We ran GGA-PBEsol on NaCl-type LaAs and found that its crystal density is 6.225 g/cm3, its average nearest-neighbor distance ⟨dNN⟩ is 3.055 angstrom, its a is 6.111 angstrom and its average distance from the As site to its 6 nearest neighbors is 3.055 angstrom. Experimentally, it has a = 6.13 Å (NaCl type (B1)).
We ran GGA-PBEsol on NaMnP in P4/nmm and found that its crystal density is 3.746 g/cm3, its average nearest-neighbor distance ⟨dNN⟩ is 2.471 angstrom, its a is 3.707 angstrom, its cell length c is 7.024 angstrom and its average distance from the Mn site to its 4 nearest neighbors is 2.268 angstrom. In experiments on NaMnP (Cu2Sb type, P4/nmm), the density is 3.13 g/cm³ (measured density).
When alpha-Hf is calculated with GGA-PBEsol, the crystal density is 13.76 g/cm3, the a is 3.157 angstrom and the cell length c is 4.991 angstrom. In the lab, it shows a density of 13.3 g/cm³ (hcp (A3 type), 293 K, X-ray density) and a = 3.195, c = 5.051 Å (α).
When Rb₅Sr₂As₃ in I4/mmm, tetragonal is calculated with GGA-PBE, the crystal density is 3.409 g/cm3, the average nearest-neighbor distance ⟨dNN⟩ is 3.498 angstrom, the a is 5.591 angstrom, the cell length c is 25.79 angstrom and the average first-shell bond length around the Rb site is 3.828 angstrom.
When RbNaPb2Cl6 in P4/mmm (at 6 GPa) is calculated with LDA, the crystal density is 4.425 g/cm3, the average nearest-neighbor distance ⟨dNN⟩ is 2.791 angstrom, the shortest center-to-vertex distance in the Cl coordination polyhedron is 2.627 angstrom, the distance from chlorine to the furthest atom in its first coordination sphere is 2.752 angstrom and the ΔV/V0 is -16.75 %.
When MgHgAs₂O₇ in C2, monoclinic is calculated with GGA-PBEsol, the crystal density is 5.723 g/cm3, the average nearest-neighbor distance ⟨dNN⟩ is 1.786 angstrom, the a is 10.93 angstrom, the b-axis lattice constant is 8.464 angstrom, the cell length c is 6.837 angstrom and the cell angle beta (conventional cell) is 116.7 °.
When B2 CoGa in Pm-3m, cubic is calculated with GGA-PBE, the crystal density is 8.930 g/cm3, the average nearest-neighbor distance ⟨dNN⟩ is 2.495 angstrom, the a is 2.881 angstrom and the average distance from the Ga site to its 8 nearest neighbors is 2.495 angstrom. Experiment gives it a = 2.86 Å (B2).
When TiSeN₂S in I-4m2, tetragonal is calculated with GGA-PBEsol, the crystal density is 4.416 g/cm3, the average nearest-neighbor distance ⟨dNN⟩ is 2.068 angstrom, the a is 3.511 angstrom, the cell length c is 11.40 angstrom and the average distance from the Ti site to its 4 nearest neighbors is 1.955 angstrom.
We ran GGA-PBEsol on Ru₂Cu in I4/mcm, tetragonal and found that its crystal density is 11.31 g/cm3, its average nearest-neighbor distance ⟨dNN⟩ is 2.341 angstrom, its a is 5.933 angstrom, its cell length c is 4.432 angstrom and its average distance from the Ru site to its 5 nearest neighbors is 2.509 angstrom.
We ran GGA-PBEsol on Fe2TeSe in R-3m (remark: doubtful) and found that its crystal density is 8.417 g/cm3, its average nearest-neighbor distance ⟨dNN⟩ is 2.410 angstrom, its a is 3.634 angstrom, its cell length c is 16.47 angstrom and its average distance from the Fe site to its 6 nearest neighbors is 2.516 angstrom.
When HfSi7C8 in P3m1 is calculated with LDA, the crystal density is 4.527 g/cm3, the average nearest-neighbor distance ⟨dNN⟩ is 1.898 angstrom, the a is 3.108 angstrom, the cell length c is 20.66 angstrom and the average distance from the Hf site to its 4 nearest neighbors is 2.086 angstrom.
We ran r²SCAN on LiPt7 in Fm-3m (-0.8% uniaxial strain along [110]) and found that its crystal density is 19.27 g/cm3, its average nearest-neighbor distance ⟨dNN⟩ is 2.736 angstrom, its shortest center-to-vertex distance in the Li coordination polyhedron is 2.736 angstrom, its distance from lithium to the furthest atom in its first coordination sphere is 2.762 angstrom and its avg. transverse strain εT is 0.261 %.
When InS in I4/mcm, tetragonal is calculated with GGA-PBEsol, the crystal density is 5.065 g/cm3, the average nearest-neighbor distance ⟨dNN⟩ is 2.685 angstrom, the a is 7.673 angstrom, the cell length c is 6.544 angstrom and the average distance from the S site to its 2 nearest neighbors is 2.489 angstrom. When InS (Pnnm) is measured, the density is 5.18 g/cm³.
When AuLi₄ in R-3m, rhombohedral is calculated with GGA-PBEsol, the crystal density is 4.278 g/cm3, the average nearest-neighbor distance ⟨dNN⟩ is 2.782 angstrom, the a is 2.919 angstrom, the cell length c is 35.46 angstrom and the average distance from the Li site to its 12 nearest neighbors is 2.940 angstrom.
We ran r²SCAN on cotunnite-type BaH₂ and found that its crystal density is 4.185 g/cm3, its average nearest-neighbor distance ⟨dNN⟩ is 2.665 angstrom, its a is 6.792 angstrom, its b-axis lattice constant is 4.146 angstrom, its cell length c is 7.852 angstrom and its d_min(Ba–any atom) is 2.599 angstrom. Experimentally, it has a density of 4.21 g/cm³ (273 K, printed as specific gravity) and a = 6.792, b = 4.168, c = 7.858 Å (diffraction, on the paper's own axes).
We ran GGA-PBEsol on CuAu-ordered Ga2PAs in P-4m2 and found that its crystal density is 4.775 g/cm3, its average nearest-neighbor distance ⟨dNN⟩ is 2.388 angstrom, its a is 3.923 angstrom, its cell length c is 5.545 angstrom and its average distance from the Ga site to its 4 nearest neighbors is 2.402 angstrom.
When MgInAlO₄ in Imma, orthorhombic is calculated with GGA-PBE, the crystal density is 4.749 g/cm3, the average nearest-neighbor distance ⟨dNN⟩ is 1.994 angstrom, the a is 5.989 angstrom, the b-axis lattice constant is 6.189 angstrom, the cell length c is 8.681 angstrom and the average distance from the Mg site to its 4 nearest neighbors is 2.029 angstrom.
When BaCaTi₂O₆ in R3m, rhombohedral is calculated with GGA-PBEsol, the crystal density is 5.058 g/cm3, the average nearest-neighbor distance ⟨dNN⟩ is 2.014 angstrom, the a is 5.535 angstrom, the cell length c is 13.71 angstrom and the average distance from the Ca site to its 12 nearest neighbors is 2.793 angstrom.
We ran GGA-PBEsol on PdCd₃ in Pm-3m, cubic and found that its crystal density is 10.19 g/cm3, its average nearest-neighbor distance ⟨dNN⟩ is 2.946 angstrom, its a is 4.166 angstrom and its average distance from the Pd site to its 12 nearest neighbors is 2.946 angstrom.
When BaMgHfZrO₆ in Pmmm, orthorhombic is calculated with GGA-PBEsol, the crystal density is 6.273 g/cm3, the average nearest-neighbor distance ⟨dNN⟩ is 2.226 angstrom, the a is 4.112 angstrom, the b-axis lattice constant is 5.826 angstrom, the cell length c is 5.827 angstrom and the average distance from the Mg site to its 12 nearest neighbors is 2.894 angstrom.
We ran GGA-PBE on SiSb₂O₇ in P6₃/m, hexagonal and found that its crystal density is 4.200 g/cm3, its average nearest-neighbor distance ⟨dNN⟩ is 1.832 angstrom, its a is 5.129 angstrom, its cell length c is 13.31 angstrom and its average distance from the Sb site to its 4 nearest neighbors is 1.904 angstrom.
When GaB5N5P in Cm is calculated with PBE+D3(BJ), the crystal density is 2.601 g/cm3, the average nearest-neighbor distance ⟨dNN⟩ is 1.523 angstrom, the a is 13.16 angstrom, the b-axis lattice constant is 2.499 angstrom, the cell length c is 9.900 angstrom and the cell angle beta (conventional cell) is 118.2 °.
When AlInGa2O6 in R3 is calculated with GGA-PBEsol, the crystal density is 6.215 g/cm3, the average nearest-neighbor distance ⟨dNN⟩ is 1.932 angstrom, the a is 5.069 angstrom, the cell length c is 13.59 angstrom and the average distance from the Al site to its 6 nearest neighbors is 1.932 angstrom.
When FeO in P4₂/mmc, tetragonal is calculated with GGA-PBEsol (remark: not the ground state), the crystal density is 6.139 g/cm3, the average nearest-neighbor distance ⟨dNN⟩ is 1.887 angstrom, the a is 2.733 angstrom, the cell length c is 5.205 angstrom and the average distance from the Fe site to its 4 nearest neighbors is 1.887 angstrom. Measurements on FeO (wüstite, NaCl type, Fm-3m) find a density of 5.7 g/cm³ (iron-deficient Fe1-xO).